Calculated properties

Cd6RuPtC2 (space group P4/mmm) was studied in PBEsol, where its volume per atom equals 17.1 A^3/atom.
orthorhombic AlGa4P4As (space group No. 44) was studied in GFN1-xTB (tight binding), where its volume per atom equals 22.4 A^3/atom.
rhombohedral PdCa4O6 (space group No. 167) (-2.4% (0001) biaxial strain) was studied in PBE, where its volume per atom equals 12.6 A^3/atom.
hexagonal VMoS2Se2 (space group No. 187) was studied in rev-vdW-DF2, where its volume per atom equals 18.9 A^3/atom.
rhombohedral Zn2CdMg2O5 (space group No. 160) (ε_[11-20] = -2%, uniaxial) was studied in PBE, where its volume per atom equals 13.1 A^3/atom.
orthorhombic MoTa (space group No. 65) (+1.5% (100) biaxial strain) was studied in EAM (force field), where its volume per atom equals 16.9 A^3/atom.
orthorhombic ZnCd2MgO4 (space group No. 38) (-2.4% (001) biaxial strain) was studied in PBEsol, where its volume per atom equals 13.7 A^3/atom.
Within PBEsol, trigonal Nb2Ge (space group No. 164) is found to have a volume per atom of 17.8 A^3/atom.
monoclinic SnPbBr2I2 (space group No. 6) (+1.6% (001) biaxial strain) was studied in rev-vdW-DF2, where its volume per atom equals 38.8 A^3/atom.
Within PBE, cooperite (PtS) (+1.5% (001) biaxial strain) is found to have a volume per atom of 19.4 A^3/atom. Experiment gives unstrained PtS (P42/mmc) a volume of 18.36 Å³/atom (diffraction).
Within PBE+U, Eu2Mn3O5 (space group Immm) is found to have a volume per atom of 14.0 A^3/atom.
Within MACE-MPA-0+D3(BJ) (machine-learned potential), monoclinic Y2GeSiO7 (space group No. 8) (ε_[001] = +1%, uniaxial) is found to have a volume per atom of 13.8 A^3/atom.
Within LDA, tetragonal ordered ZnS0.8Te0.2 (space group No. 119) is found to have a volume per atom of 20.2 A^3/atom.
hexagonal BiCu3PAs2 (space group No. 187) was studied in PET-MAD-S 1.6 (machine-learned potential), where its volume per atom equals 24.4 A^3/atom.
tetragonal In2Co9Ho (space group No. 127) was studied in PBE, where its volume per atom equals 13.7 A^3/atom.
Within SevenNet-l3i5+D3(BJ) (machine-learned potential), tetragonal Al2ScBiO6 (space group No. 121) is found to have a volume per atom of 10.0 A^3/atom.
osbornite (TiN) (-1% (110) biaxial strain) was studied in PBEsol, where its volume per atom equals 9.2 A^3/atom. As measured, unstrained TiN (Fm-3m) has a volume of 9.49 Å³/atom (diffraction).
Within PBEsol, half-Heusler MnIrSb (space group No. 216) is found to have a volume per atom of 18.3 A^3/atom.
monoclinic Zn7HgSe4S4 (space group No. 6) (+1% (001) biaxial strain) was studied in PET-MAD-S 1.6 (machine-learned potential), where its volume per atom equals 22.2 A^3/atom.
Within PBE+U, Sr4Sc2Co2O9 (space group Fmmm) is found to have a volume per atom of 15.3 A^3/atom.
Within LDA, cubic Ca3Na2Te4 (space group No. 215) is found to have a volume per atom of 38.6 A^3/atom.
Within PBE, antifluorite ReK2Br6 (+2% (111) biaxial strain) (remark: not the ground state) is found to have a volume per atom of 34.4 A^3/atom. In experiments on unstrained ReK2Br6 (Fm-3m), the volume is 31.65 Å³/atom (diffraction).
Within PBE, Li7AgO4 (space group P-43m) is found to have a volume per atom of 9.6 A^3/atom.
NbWMo2S8 (space group P3m1) was studied in PBE+D3(BJ), where its volume per atom equals 17.6 A^3/atom.
Zr2PtZn (space group P4mm) was studied in revPBE, where its volume per atom equals 19.1 A^3/atom.
Within PBE, TiO2(B) (space group C2/m) (+1.6% biaxial strain in the (001) plane) is found to have a volume per atom of 12.4 A^3/atom. When unstrained TiO2 (P42/mnm) is measured, the volume is 10.38 Å³/atom (diffraction).
orthorhombic SnPb2Se3 (space group No. 47) (at a pressure of 4.5 GPa) was studied in PBE, where its volume per atom equals 24.7 A^3/atom.
Within RPBE, tetragonal ordered Zr0.5Ti0.5S2 (space group No. 115) (at a pressure of 8 GPa) is found to have a volume per atom of 18.5 A^3/atom.
Within PBEsol, trigonal SnGe2SiO8 (space group No. 143) (at a pressure of 15 GPa) is found to have a volume per atom of 14.8 A^3/atom.
Y6CoBr10 (space group P-1) (-3% uniaxial strain along [100]) was studied in PET-OMat-S (machine-learned potential), where its volume per atom equals 32.2 A^3/atom.
tetragonal ordered Zn0.5Cd0.5O (space group No. 123) was studied in RPBE, where its volume per atom equals 12.5 A^3/atom.
Within PET-OMat-S (machine-learned potential), K2MoCl6 (space group Fm-3m) (+1.5% biaxial strain in the (111) plane) is found to have a volume per atom of 28.8 A^3/atom. Experiment gives unstrained K2MoCl6 (Fm-3m) a volume of 26.55 Å³/atom (diffraction).